Simulation summary

When TbB2 (P6/mmm) is measured, a = 3.29, c = 3.878 Å (AlB2 type).
Task: estimate the r2SCAN result for AlB2-type terbium diboride.
Answer: lattice constant a 3.302 Å and lattice constant c 3.904 Å

In the lab, Nd3Ga3Ge2O10S3 (P-62c) shows a = 10.016, c = 7.337 Å (hexagonal, single crystal).
Task: estimate the B3LYP result for Nd3Ga3Ge2O10S3 [P-62c].
Answer: lattice constant a 10.197 Å and lattice constant c 7.434 Å

Experimentally, BaMgF4 (Cmc21) has a = 4.127, b = 14.514, c = 5.82 Å (250 K, diffraction, on the paper's own axes).
Task: estimate the vdW-DF-cx result for BaMgF4 [Cmc21].
Answer: lattice constant a 4.130 Å, lattice constant b 14.571 Å and lattice constant c 5.831 Å

Measurements on In6S7 (P21/m) find a = 9.09, b = 3.887 Å (crystal structure determination, on the paper's own axes).
Q: What does r2SCAN give for In6S7 [P21/m]?
A: The lattice constant a is 9.168 Å, the lattice constant b is 3.906 Å, the lattice constant c is 17.390 Å and the cell angle β is 101.98 degrees.

In experiments on Ti2Ag (I4/mmm), a = 2.96, c = 11.85 Å (MoSi2 type (C11b), converted to the accepted unit cell).
Task: estimate the BLYP result for Ti2Ag [I4/mmm].
Answer: lattice constant a 2.967 Å and lattice constant c 12.330 Å

When TiS3 (P21/m) is measured, a = 4.948, b = 3.379, c = 8.748 Å (single crystal, single-crystal X-ray diffraction, on the paper's own axes).
Task: estimate the r2SCAN result for TiS3 [P21/m].
Answer: lattice constant a 5.040 Å, lattice constant b 3.419 Å, lattice constant c 9.060 Å and cell angle β 97.61 degrees

Experiment gives PbCrO4 (P21/c) b = 7.438 Å (single crystal, single-crystal X-ray diffraction, on the paper's own axes).
Task: estimate the revTPSS result for PbCrO4 [P21/c].
Answer: lattice constant a 6.775 Å, lattice constant b 7.451 Å, lattice constant c 8.757 Å and cell angle β 126.74 degrees

Task: estimate the r²SCAN0 result for ZnTa2O6 (zinc tantalate) [P42/mnm].
Answer: lattice constant a 4.712 Å and lattice constant c 9.161 Å

Measurements on CrSi2 (P6222) find a = 4.428, c = 6.369 Å (hexagonal CrSi2 type, 300 K).
Q: What does RPBE give for hexagonal chromium disilicide?
A: The lattice constant a is 4.431 Å and the lattice constant c is 6.397 Å.

When Th3Si2 (P4/mbm) is measured, a = 7.841, c = 4.166 Å (tetragonal).
Q: What does optB86b-vdW give for Th3Si2 [P4/mbm]?
A: The lattice constant a is 7.819 Å and the lattice constant c is 4.136 Å.

Measurements on BaZrO3 (Pm-3m) find a = 4.193 Å (cubic perovskite).
Task: estimate the rev-vdW-DF2 result for cubic perovskite barium zirconate.
Answer: lattice constant a 4.205 Å

Experiment gives LaOCl (P4/nmm) a = 4.11, c = 6.87 Å (PbFCl type).
Task: estimate the LAK result for tetragonal LaOCl [P4/nmm].
Answer: lattice constant a 4.160 Å and lattice constant c 7.001 Å

In experiments on Mg4Ta2O9 (P-3c1), a = 5.165, c = 14.046 Å (diffraction).
Task: estimate the PBEsol result for corundum-type Mg4Ta2O9.
Answer: lattice constant a 5.164 Å and lattice constant c 14.022 Å

As measured, NaV2O5 (Pmmn) has a = 3.611, b = 11.303, c = 4.753 Å (diffraction, on the paper's own axes).
Task: estimate the PBE0 result for NaV2O5 [Pmmn].
Answer: lattice constant a 3.580 Å, lattice constant b 11.213 Å and lattice constant c 4.993 Å

Experimentally, HfV2 (Fd-3m) has a = 7.37 Å (C15 (MgCu2 type), X-ray diffraction).
Task: estimate the PBE result for cubic Laves phase HfV2.
Answer: lattice constant a 7.318 Å

As measured, FeAl2O4 (Fd-3m) has a = 8.15 Å (hercynite, spinel, 298 K, X-ray diffraction).
Task: estimate the PBE result for hercynite (iron aluminate).
Answer: lattice constant a 8.211 Å

As measured, Fe3C (Pnma) has a = 5.088, b = 6.751, c = 4.52 Å (cementite, ferromagnetic, powder, 300 K, Pnma setting, energy-dispersive synchrotron XRD, on the paper's own axes).
Task: estimate the r²SCAN0 result for cohenite (iron carbide).
Answer: lattice constant a 5.252 Å, lattice constant b 6.599 Å and lattice constant c 4.862 Å

When LiTi2O4 (Fd-3m) is measured, a = 8.403 Å (normal spinel, powder x-ray diffraction).
Task: estimate the r²SCAN+D4 result for spinel LiTi2O4 [Fd-3m].
Answer: lattice constant a 8.366 Å

When ZnGa2Se4 (I-4) is measured, a = 5.496, c = 10.99 Å (defect chalcopyrite, 298 K, structure uncertain).
Task: estimate the optB88-vdW result for defect chalcopyrite zinc gallium selenide.
Answer: lattice constant a 5.589 Å and lattice constant c 11.027 Å

In the lab, Cd12Ge17B8O58 (P-4) shows a = 14.928, c = 4.697 Å (293 K, diffraction).
Task: estimate the rev-vdW-DF2 result for Cd12Ge17B8O58 [P-4].
Answer: lattice constant a 15.039 Å and lattice constant c 4.733 Å

Experiment gives BaCrO4 (Pnma) a = 9.117, b = 5.526, c = 7.335 Å (powder X-ray diffraction at ambient conditions, on the paper's own axes).
Task: estimate the r2SCAN result for BaCrO4 (barium chromate) [Pnma].
Answer: lattice constant a 9.102 Å, lattice constant b 5.534 Å and lattice constant c 7.337 Å

Experimentally, Ca2MgSi2O7 (P-421m) has a = 7.843, c = 5.01 Å (akermanite (melilite type)).
Q: What does revTPSS give for akermanite dicalcium magnesium disilicate?
A: The lattice constant a is 7.855 Å and the lattice constant c is 5.004 Å.

When CeRhIn5 (P4/mmm) is measured, a = 4.652, c = 7.544 Å (single crystal, single-crystal X-ray diffraction).
Q: What does HSE06 give for CeRhIn5 [P4/mmm]?
A: The lattice constant a is 4.673 Å and the lattice constant c is 7.593 Å.

In the lab, TiF3 (R-3c) shows a = 5.426, c = 13.634 Å (VF3 type).
Q: What does r²SCAN+D3 give for rhombohedral TiF3 [R-3c]?
A: The lattice constant a is 5.118 Å and the lattice constant c is 13.951 Å.

As measured, EuIn2As2 (P63/mmc) has a = 4.207, c = 17.889 Å (90 K, diffraction).
Task: estimate the HSE06 result for EuIn2As2 [P63/mmc].
Answer: lattice constant a 4.240 Å and lattice constant c 18.052 Å

In experiments on NaAsSe2 (Pbca), a = 5.83, b = 24.27, c = 11.82 Å (diffraction, on the paper's own axes).
Q: What does rVV10 give for δ-NaAsSe2?
A: The lattice constant a is 5.896 Å, the lattice constant b is 24.253 Å and the lattice constant c is 11.858 Å.

As measured, KLuW2O8 (C2/c) has a = 10.576, b = 10.214, c = 7.487 Å (single crystal, single-crystal X-ray diffraction, on the paper's own axes).
Task: estimate the vdW-DF-cx result for monoclinic potassium lutetium tungstate.
Answer: lattice constant a 10.592 Å, lattice constant b 10.246 Å, lattice constant c 7.457 Å and cell angle β 130.64 degrees

In the lab, LaCuO2 (R-3m) shows a = 3.833, c = 17.092 Å (delafossite).
Q: What does HSE06+D3 give for delafossite LaCuO2 [R-3m]?
A: The lattice constant a is 3.795 Å and the lattice constant c is 16.931 Å.

When MgBr2 (P-3m1) is measured, a = 3.822, c = 6.269 Å (hexagonal).
Task: estimate the SCAN result for MgBr2 (magnesium bromide) [P-3m1].
Answer: lattice constant a 3.834 Å and lattice constant c 6.448 Å

When Yb2Ni12P7 (P-6) is measured, a = 9.051, c = 3.658 Å (diffraction).
Task: estimate the HSE06 result for Yb2Ni12P7 [P-6].
Answer: lattice constant a 8.992 Å and lattice constant c 3.623 Å

Measurements on ErPt2 (Fd-3m) find a = 7.575 Å (diffraction).
Q: What does PBE0 give for ErPt2 [Fd-3m]?
A: The lattice constant a is 7.591 Å.

As measured, ScNi2 (Fd-3m) has a = 6.926 Å (C15 Cu2Mg type).
Task: estimate the vdW-DF2 result for ScNi2 [Fd-3m].
Answer: lattice constant a 7.052 Å